* potassium magnesium phosphide KMgP (P4/nmm, no. 129): PET-OMAD-S (machine-learned potential) mean lattice thermal conductivity at 300 K 3.332 W/(m K), lattice thermal conductivity across the c axis at 300 K 4.211 W/(m K), lattice thermal conductivity along the c axis at 300 K 1.575 W/(m K), mean lattice thermal conductivity at 300 K with a single isotope of each element 3.380 W/(m K)
* ordered In$_{0.75}$Al$_{0.25}$As (Amm2, no. 38): PET-OMat-S+D3(BJ) (machine-learned potential) mean lattice thermal conductivity at 300 K 12.98 W/(m K), mean lattice thermal conductivity at 300 K with a single isotope of each element 12.99 W/(m K)
* thorianite (thorium dioxide), -1.5% uniaxial deformation along [111]: PET-MAD-S 1.6+D3(BJ) (machine-learned potential) mean lattice thermal conductivity at 300 K 13.56 W/(m K), lattice thermal conductivity across the c axis at 300 K 12.86 W/(m K), lattice thermal conductivity along the c axis at 300 K 14.97 W/(m K), mean lattice thermal conductivity at 300 K with a single isotope of each element 13.57 W/(m K) [observed: unstrained ThO2 (Fm-3m): thermal conductivity = 10 W/(m K); unstrained ThO2 (cubic, Fm-3m): thermal conductivity = 10 W/(m K) (ceramic, 293 K)]
* Ga3Al2N5 (I-4m2), at 2 GPa: PET-OMAD-S (machine-learned potential) mean lattice thermal conductivity at 300 K 94.17 W/(m K), lattice thermal conductivity across the c axis at 300 K 112.9 W/(m K), mean lattice thermal conductivity at 300 K with a single isotope of each element 101.8 W/(m K) [observed: Al0.4Ga0.6N (alloy, P63mc): thermal conductivity = 25 W/(m K) (300 K, 0.7 um thick HVPE film on sapphire, 3-omega)]
* tantalum pentoxide (Pmmn, no. 59), ε$_{biax}$ = +0.8% in the (100) plane: r2SCAN mean lattice thermal conductivity at 300 K 13.21 W/(m K), mean lattice thermal conductivity at 300 K with a single isotope of each element 13.22 W/(m K) [observed: Ta2O5 (phase not stated): thermal conductivity = 0.12 W/(m K) (cross-plane, 0.5-2.0 um sputtered film on silicon)]
* zinc lutetium oxide ZnLu$_{2}$O$_{4}$ (Fd$\bar{3}$m, no. 227): PBEsol (remark: doubtful) mean lattice thermal conductivity at 300 K 8.285 W/(m K), mean lattice thermal conductivity at 300 K with a single isotope of each element 8.312 W/(m K)
* B$_{2}$AsP (Pmc2$_{1}$, no. 26): PET-MAD-S 1.6 (machine-learned potential) mean lattice thermal conductivity at 300 K 266.0 W/(m K), mean lattice thermal conductivity at 300 K with a single isotope of each element 277.2 W/(m K)
* LiMgBN$_{2}$ (I$\bar{4}$m2, no. 119): PET-OMAD-S (machine-learned potential) mean lattice thermal conductivity at 300 K 27.06 W/(m K), lattice thermal conductivity across the c axis at 300 K 30.25 W/(m K), lattice thermal conductivity along the c axis at 300 K 20.67 W/(m K), mean lattice thermal conductivity at 300 K with a single isotope of each element 27.75 W/(m K)
* Y$_{2}$CF$_{2}$ (P$\bar{3}$m1, no. 164): PET-MAD-S 1.6 (machine-learned potential) mean lattice thermal conductivity at 300 K 7.033 W/(m K), lattice thermal conductivity across the c axis at 300 K 8.191 W/(m K), lattice thermal conductivity along the c axis at 300 K 4.716 W/(m K), mean lattice thermal conductivity at 300 K with a single isotope of each element 7.036 W/(m K)
* bismuth oxyselenide (I4/mmm, no. 139), ε$_{biax}$ = -1.5% in the (110) plane: PET-MAD-S 1.6 (machine-learned potential) mean lattice thermal conductivity at 300 K 2.838 W/(m K), lattice thermal conductivity across the c axis at 300 K 3.404 W/(m K), lattice thermal conductivity along the c axis at 300 K 1.705 W/(m K), mean lattice thermal conductivity at 300 K with a single isotope of each element 2.859 W/(m K) [observed: unstrained Bi2O2Se (I4/mmm): thermal conductivity = 1 W/(m K) (polycrystal, 295 K, measured total); unstrained Bi2O2Se (I4/mmm): thermal conductivity = 1.74 W/(m K) (single crystal, in the basal plane, 300 K, frequency-domain thermoreflectance), thermal conductivity = 0.92 W/(m K) (single crystal, along c, 300 K, frequency-domain thermoreflectance)]
* AsNO (P-4): PET-OMat-S (machine-learned potential) mean lattice thermal conductivity at 300 K 15.52 W/(m K), lattice thermal conductivity across the c axis at 300 K 17.60 W/(m K), lattice thermal conductivity along the c axis at 300 K 11.37 W/(m K), mean lattice thermal conductivity at 300 K with a single isotope of each element 15.53 W/(m K)
* Hf$_{2}$SiS$_{6}$ (P$\bar{3}$1m, no. 162): r²SCAN+D3(BJ) mean lattice thermal conductivity at 300 K 5.880 W/(m K), lattice thermal conductivity across the c axis at 300 K 7.936 W/(m K), mean lattice thermal conductivity at 300 K with a single isotope of each element 5.899 W/(m K)
* 4H-SnS2 (P63mc): PET-MAD-S 1.6+D3(BJ) (machine-learned potential) mean lattice thermal conductivity at 300 K 9.165 W/(m K), lattice thermal conductivity across the c axis at 300 K 13.09 W/(m K), lattice thermal conductivity along the c axis at 300 K 1.319 W/(m K), mean lattice thermal conductivity at 300 K with a single isotope of each element 9.374 W/(m K) [observed: SnS2 (P-3m1): thermal conductivity = 3.45 W/(m K) (nanostructure, 16 nm, in the basal plane, 295 K, microfabricated thermoelectric measurement platform)]
* GaAl2PAs2 (P3m1), at 1 GPa: PET-OMAD-S (machine-learned potential) mean lattice thermal conductivity at 300 K 28.43 W/(m K), lattice thermal conductivity across the c axis at 300 K 32.09 W/(m K), lattice thermal conductivity along the c axis at 300 K 21.10 W/(m K), mean lattice thermal conductivity at 300 K with a single isotope of each element 28.68 W/(m K)
* wurtzite magnesium telluride: PET-OMat-S (machine-learned potential) mean lattice thermal conductivity at 300 K 12.02 W/(m K), lattice thermal conductivity across the c axis at 300 K 11.50 W/(m K), lattice thermal conductivity along the c axis at 300 K 13.05 W/(m K), mean lattice thermal conductivity at 300 K with a single isotope of each element 12.47 W/(m K)
* ordered NaBr$_{0.5}$Cl$_{0.5}$ (P4/mmm, no. 123), superlattice period 1 + 1: PBEsol mean lattice thermal conductivity at 300 K 2.289 W/(m K), lattice thermal conductivity across the c axis at 300 K 2.419 W/(m K), lattice thermal conductivity along the c axis at 300 K 2.029 W/(m K), mean lattice thermal conductivity at 300 K with a single isotope of each element 2.299 W/(m K)
* barium magnesium antimonide BaMg$_{2}$Sb$_{2}$ (I4/mmm, no. 139): PET-MAD-S 1.6 (machine-learned potential) mean lattice thermal conductivity at 300 K 2.348 W/(m K), lattice thermal conductivity across the c axis at 300 K 2.816 W/(m K), lattice thermal conductivity along the c axis at 300 K 1.410 W/(m K), mean lattice thermal conductivity at 300 K with a single isotope of each element 2.497 W/(m K)
* zinc-blende CdTe (F-43m): r2SCAN mean lattice thermal conductivity at 300 K 6.490 W/(m K), mean lattice thermal conductivity at 300 K with a single isotope of each element 6.630 W/(m K) [observed: thermal conductivity = 0.06 W/(cm K) (300 K)]
* ordered Mg$_{0.5}$Zn$_{0.5}$S (P3m1, no. 156): r2SCAN mean lattice thermal conductivity at 300 K 16.91 W/(m K), lattice thermal conductivity across the c axis at 300 K 18.27 W/(m K), lattice thermal conductivity along the c axis at 300 K 14.20 W/(m K), mean lattice thermal conductivity at 300 K with a single isotope of each element 17.67 W/(m K)
* NaSr$_{4}$B$_{3}$N$_{6}$ (Im$\bar{3}$m, no. 229): r2SCAN mean lattice thermal conductivity at 300 K 4.025 W/(m K), mean lattice thermal conductivity at 300 K with a single isotope of each element 4.035 W/(m K)
* 1T-hafnium diselenide (P$\bar{3}$m1, no. 164): r²SCAN+D3(BJ) mean lattice thermal conductivity at 300 K 8.767 W/(m K), lattice thermal conductivity across the c axis at 300 K 12.08 W/(m K), lattice thermal conductivity along the c axis at 300 K 2.132 W/(m K), mean lattice thermal conductivity at 300 K with a single isotope of each element 8.866 W/(m K)
* ordered CdSe$_{0.5}$S$_{0.5}$ (P3m1, no. 156), superlattice period 3 + 3: PBEsol (remark: doubtful: the k-mesh, or the interpolation on it, may be too coarse) mean lattice thermal conductivity at 300 K 5.722 W/(m K), lattice thermal conductivity across the c axis at 300 K 6.233 W/(m K), lattice thermal conductivity along the c axis at 300 K 4.701 W/(m K), mean lattice thermal conductivity at 300 K with a single isotope of each element 5.856 W/(m K)
* ordered SrSe$_{0.25}$S$_{0.75}$ (Pm$\bar{3}$m, no. 221): PET-OMat-S (machine-learned potential) mean lattice thermal conductivity at 300 K 7.918 W/(m K), mean lattice thermal conductivity at 300 K with a single isotope of each element 7.997 W/(m K)
* ordered InGa$_{0.5}$Al$_{0.5}$O$_{3}$ (P$\bar{6}$m2, no. 187), ε$_{biax}$ = +0.8% in the (0001) plane: PET-OMAD-S (machine-learned potential) mean lattice thermal conductivity at 300 K 17.65 W/(m K), lattice thermal conductivity across the c axis at 300 K 18.73 W/(m K), lattice thermal conductivity along the c axis at 300 K 15.49 W/(m K), mean lattice thermal conductivity at 300 K with a single isotope of each element 17.71 W/(m K)